First-principles data

Calculations on the (100) surface of monoclinic HfO2 (C2/m) (film thickness 5.2 Å) with HSE06 hybrid DFT yield a calculated minimum direct band gap of 5.576 eV. Experiment gives bulk HfO2 (monoclinic, P21/c) a smallest direct gap of 5.61 eV (powder, 300 K, diffuse reflectance).
Calculations on orthorhombic BaAu2P4 (Fddd) with N12-SX yield a calculated minimum direct band gap of 1.198 eV.
With HSE06 hybrid DFT, we obtain for the (100) surface of tetragonal ordered Ga0.2Al0.8P0.4As0.6 (I-4m2) (film thickness 4.0 Å) a calculated minimum direct band gap of 2.736 eV.
Calculations on the (110) surface of orthorhombic NaBi3O4Br2 (Amm2) (film thickness 3.9 Å) with HISS yield a calculated minimum direct band gap of 4.126 eV.
Calculations on the (110) surface of MgO2 (Pa-3) (6.8 Å film) with HSE06 hybrid DFT yield a calculated minimum direct band gap of 4.303 eV. Measurements on MgO2 (Pa-3) find an optical gap of 4.41 eV (nanostructure, UV-Vis absorption).
With HSEsol, we obtain for a sheet of Si2Se (Cmcm) (3 layers) a calculated minimum direct band gap of 0.490 eV.
Calculations on RuAl3 (P42/mnm) with HSE06 hybrid DFT yield a calculated minimum direct band gap of 1.270 eV.
Calculations on the (11-20) surface of trigonal CaTlSbCl6 (P312) (film thickness 14.0 Å) with HSE06 hybrid DFT yield a calculated minimum direct band gap of 4.019 eV.